Computed values

CdAsP [C2], temperature: 300, mass of: As, mass: 165.7 | Boltzmann equation in r²SCAN+rVV10, with As's mass set to 165.7 | share of the lattice thermal conductivity that is tunnelling between modes at 300 K by the Boltzmann equation in r2SCAN, with one element's mass changed 1.00 % | share of the heat-carrying phonons' scattering that is by four-phonon collisions at 300 K by the Boltzmann equation in r2SCAN, with one element's mass changed 9.0 % | free path beyond which half of the heat is carried at 300 K by the Boltzmann equation in r2SCAN, with one element's mass changed 62.4 nm | lattice thermal conductivity along a at 300 K by the Boltzmann equation in r2SCAN, with one element's mass changed 5.20 W/(m K) | lattice thermal conductivity along b at 300 K by the Boltzmann equation in r2SCAN, with one element's mass changed 2.99 W/(m K) | lattice thermal conductivity along c at 300 K by the Boltzmann equation in r2SCAN, with one element's mass changed 3.51 W/(m K)
SnNa$_{4}$O$_{3}$ [Cc] | r²SCAN+rVV10 | bulk modulus 41 GPa
CaCu5-type LaNi5 [P6/mmm] | r2SCAN | magnetic moment 0.30 μB/atom
ZrHf$_{3}$O$_{8}$ [I-42m] | r2SCAN | magnetic moment 0.00 μB/atom
BaCrTeO6 [C2] | Boltzmann equation in r²SCAN | share of the lattice thermal conductivity that is tunnelling between modes at 300 K by the Boltzmann equation in r2SCAN 8.29 % | mean width of the phonons, as a share of their frequency, at 300 K by the Boltzmann equation in r2SCAN 2.96 %
Au$_{3}$Sr$_{2}$As(031) surface [Imm2] | r2SCAN | surface energy 0.84 J/m2
CaCu4As2 [R-3m] | r²SCAN+rVV10 | magnetic moment 0.00 μB/atom
Ga$_{4}$Au$_{3}$Ba [P4/mmm] | r2SCAN | shear modulus 23 GPa | Young's modulus 62 GPa
MgSeO3 [Pnma] | r²SCAN+rVV10 | volume 11.2 Å³/atom
Pd$_{8}$LiSb$_{2}$ [Immm] | the Boltzmann equation for a metal (on r²SCAN's electron-phonon coupling, with PBEsol's spin-orbit correction) | mean free path of electrons at 300 K in r2SCAN, with any correction for spin-orbit coupling 15.4 nm | phonon-limited resistivity at 300 K 11.66 μΩ cm | resistivity at 300 K of a square wire 8 nm wide in r2SCAN, with any correction for spin-orbit coupling 21.8 μΩ cm | Drude lifetime of the electrons at 300 K in r2SCAN, with any correction for spin-orbit coupling 22.4 fs | ratio of the highest to the lowest resistivity by direction in r2SCAN, with any correction for spin-orbit coupling 1.79 | phonon-limited resistivity at 300 K along the best direction in r2SCAN, with any correction for spin-orbit coupling 9.07 μΩ cm
As2Te2S [R-3m] | r²SCAN+rVV10 | computed Kane energy of the transition across the least direct gap 1.19 eV
columbite-type Nb$_{2}$CaO$_{6}$ | HSE06 | computed least direct gap 5.42 eV
huntite-type SmGa$_{3}$B$_{4}$O$_{12}$ | r²SCAN with the gap of HSE06, with independent particles | film's extinction coefficient k at 193 nm 0.00 | film's refractive index n at 193 nm 2.03
Sr$_{3}$Si$_{4}$ [Immm] | r2SCAN | computed band gap 0.00 eV
Ru$_{4}$MnSr$_{10}$O$_{20}$ [I4/mmm] | r2SCAN | shear modulus 79 GPa | Young's modulus 200 GPa
ZrGd$_{2}$O$_{5}$ [Cmcm], temperature: 300 | HSE06 (remark: without scattering by spins) | lattice thermal conductivity in its best direction at 300 K by the Boltzmann equation in HSE06 11.35 W/(m K) | mean lattice thermal conductivity with one isotope of each element at 300 K by the Boltzmann equation in HSE06 9.52 W/(m K) | lattice thermal conductivity along a at 300 K by the Boltzmann equation in HSE06 9.99 W/(m K) | lattice thermal conductivity along b at 300 K by the Boltzmann equation in HSE06 7.04 W/(m K) | lattice thermal conductivity along c at 300 K by the Boltzmann equation in HSE06 11.35 W/(m K)
Sc$_{2}$CBi [P6$_{3}$/mmc] | r2SCAN | formation energy -0.78 eV/atom
TlIn2GaTe4 [I222] | r2SCAN | volume 32.6 Å³/atom
InZnLiF$_{6}$ [P321] | r2SCAN | lattice thermal conductivity in its best direction at 300 K by the Boltzmann equation in r2SCAN 1.93 W/(m K)
SnAl$_{2}$Te [I-42d], carriers: holes, per-atom: 0.1 | r2SCAN | superconducting temperature with 0.1 holes per atom in r2SCAN 5.7 K | superconducting temperature by anisotropic theory with 0.1 holes per atom in r2SCAN 5.8 K | electron-phonon coupling λ with 0.1 holes per atom in r2SCAN 0.85 | logarithmic mean energy of the phonons that couple with 0.1 holes per atom in r2SCAN 10.4 meV
HgMg$_{3}$Te$_{4}$ [P-43m] | AMSET without the carriers' screening of phonons (r²SCAN's bands fitted to HSE06's, with spin-orbit coupling) | mobility of holes at 600 K by AMSET 9 cm²/(V s) | peak power factor with holes at 600 K by AMSET 8.0 μW/(cm K²) | Seebeck coefficient with 10¹⁹ holes per cm³ at 600 K by AMSET 420 μV/K | peak figure of merit with holes at 600 K for an assumed lattice 0.36 | mobility of holes at 600 K by AMSET along the second-best axis 9 cm²/(V s) | rate at which polar phonons scatter holes in the pure crystal at 600 K 220.1 per ps
HfSc$_{4}$N$_{4}$ [R-3m] | r²SCAN, with independent particles | film's extinction coefficient k at 248 nm 1.20 | film's refractive index n at 248 nm 2.57
ScHo$_{3}$O$_{6}$ [R-3] | r2SCAN | volume 13.8 Å³/atom
CrVO4-type GaPO4 [Cmcm] | Boltzmann equation in the hybrid HSE06 | share of the lattice thermal conductivity that is tunnelling between modes in HSE06 at 300 K 4.72 % | ratio of the best direction's lattice thermal conductivity to the worst's at 300 K by the Boltzmann equation in HSE06 1.53 | lattice thermal conductivity in its worst direction at 300 K by the Boltzmann equation in HSE06 5.21 W/(m K) | mean width of the phonons, as a share of their frequency, in HSE06 at 300 K 2.7 % | mean lattice thermal conductivity at 300 K by the Boltzmann equation in HSE06 7.00 W/(m K)
Ni3Pt2B2 [C2/m], (11-2) surface, no spin | r2SCAN | surface energy 1.89 J/m2
Mn2Pd4GaSb [R-3m] | r2SCAN | volume 15.7 Å³/atom
TiLa$_{3}$O [Pm-3m] | PBEsol | magnetic moment 0.00 μB/atom
SnAlF$_{5}$ [Immm] | a fit to the RPA's screening (on r²SCAN's bands) | inverse range of the screening 1.31 Å⁻¹
Cr$_{2}$CuO$_{4}$ [I4$_{1}$/amd], gap: HSE06, wavelength: 589, thickness: 30 | r²SCAN+U with independent particles and HSE06's gap, where absorption reaches 1 per μm (remark: by direct transitions alone, 0.16 eV above the indirect gap) | photon energy at which absorption reaches 1 per μm 2.26 eV
Pd$_{2}$SeS [P-4] | r²SCAN+rVV10 | volume 18.4 Å³/atom
chalcopyrite SnZnP$_{2}$, gap: HSE06, wavelength: 589, thickness: 500 | r²SCAN+rVV10 with independent particles and HSE06's gap, at long wavelengths | long-wave refractive index by independent particles 3.15 | long-wave birefringence by independent particles 0.022
Fe$_{3}$Si [Pm-3n] | r2SCAN | volume 11.6 Å³/atom [expt.: Fe3Si (Fm-3m): volume 11.24 Å³/atom (diffraction)]